| crystal | symmetry | system | experiment | functional | result |
|---|---|---|---|---|---|
| rhombohedral Ge4Si3C3 | R3m, No. 160 | at 1.5 gigapascals | - | DFT-r2SCAN | D(E) averaged from about 0.2 eV below to about 0.2 eV above EF 0.242 states/eV per atom |
| tetragonal Li2Mg3As2S | P4/mmm, No. 123 | - | - | r2SCAN+D3(BJ) | D(E) averaged from about 0.2 eV below to about 0.2 eV above EF 0.169 states/eV per atom |
| niobium(IV) selenide | - | nanosheet | - | GFN1-xTB (tight binding) | D(E) averaged from about 0.2 eV below to about 0.2 eV above EF 1.244 states/eV per atom |
| hexagonal Hg3Ga | P63/mmc, No. 194 | - | - | DFT-PBE | D(E) averaged from about 0.2 eV below to about 0.2 eV above EF 0.354 states/eV per atom |
| Fe4Pt | R-3m | - | - | DFT-r2SCAN | D(E) averaged from about 0.2 eV below to about 0.2 eV above EF 0.495 states/eV per atom; degree of spin polarisation around EF -49.54 %; largest atomic spin magnetic moment 2.984 Bohr magnetons |
| ZrTaB2 | P4/mmm | on the lattice of ZrTaC2 | - | DFT-PBE | D(E) averaged from about 0.2 eV below to about 0.2 eV above EF 0.290 states/eV per atom; mean Fermi velocity ⟨vF⟩ 8.120 10⁵ m/s |
| hexagonal MoCoSi | P-62m, No. 189 | - | - | PW91 | D(E) averaged from about 0.2 eV below to about 0.2 eV above EF 1.112 states/eV per atom |
| tetragonal CoNi2Si6 | I4/mmm, No. 139 | - | - | LDA (VWN) | D(E) averaged from about 0.2 eV below to about 0.2 eV above EF 0.155 states/eV per atom |
| monoclinic TaVSe5 | Pm, No. 6 | - | - | DFT-PBEsol | D(E) averaged from about 0.2 eV below to about 0.2 eV above EF 0.721 states/eV per atom; degree of spin polarisation around EF 38.09 %; largest atomic spin magnetic moment 0.941 Bohr magnetons |
| orthorhombic PdAuSn8 | C222, No. 21 | -0.8% equibiaxial strain in (010) | - | DFT-PBEsol | D(E) averaged from about 0.2 eV below to about 0.2 eV above EF 0.383 states/eV per atom; mean in-plane stress (negative in compression) -0.838 GPa |
| monoclinic MoNi3Ge2Si2 | Pm, No. 6 | at the lattice parameters of CoNi3Ge2Si2 | - | DFT-PBEsol | D(E) averaged from about 0.2 eV below to about 0.2 eV above EF 0.466 states/eV per atom |
| rhombohedral CSi3 | R3m, No. 160 | -2.4% equibiaxial strain in (0001) | - | DFT-PBE | D(E) averaged from about 0.2 eV below to about 0.2 eV above EF 0.219 states/eV per atom; mean Fermi velocity ⟨vF⟩ 7.806 10⁵ m/s; mean in-plane stress (negative in compression) -1.729 GPa |
| beta-MnO2 | P42/mnm | -1% biaxial strain in the (100) plane | unstrained MnO2 (rutile, P42/mnm): ordered moment 2.34 μB (for Mn, neutron scattering) | DFT-PBEsol | D(E) averaged from about 0.2 eV below to about 0.2 eV above EF 0.222 states/eV per atom; largest atomic spin magnetic moment 2.407 Bohr magnetons; energy relative to the unstrained structure 0.858 meV/atom; mean in-plane stress (negative in compression) -1.604 GPa |
| rhombohedral V2PtNiSi2 | R3m, No. 160 | - | - | DFT (LDA) | D(E) averaged from about 0.2 eV below to about 0.2 eV above EF 1.017 states/eV per atom; degree of spin polarisation around EF 75.62 %; largest atomic spin magnetic moment 1.028 Bohr magnetons |
| CuCo4Ni3 | P-4m2 | - | - | DFT-PBE | D(E) averaged from about 0.2 eV below to about 0.2 eV above EF 1.115 states/eV per atom; degree of spin polarisation around EF -71.69 %; largest atomic spin magnetic moment 1.739 Bohr magnetons |
| hexagonal CoPd | P-6m2, No. 187 | ε_[11-20] = +1.2%, uniaxial | unstrained CoPd (phase not stated): ordered moment 2 μB (for Co, neutron diffraction) | DFT-PBEsol | D(E) averaged from about 0.2 eV below to about 0.2 eV above EF 1.036 states/eV per atom; mean Fermi velocity ⟨vF⟩ 3.284 10⁵ m/s; degree of spin polarisation around EF -73.63 %; largest atomic spin magnetic moment 1.916 Bohr magnetons; energy relative to the unstrained structure 1.283 meV/atom; stress along the uniaxial loading direction (positive for tension) 2.687 GPa |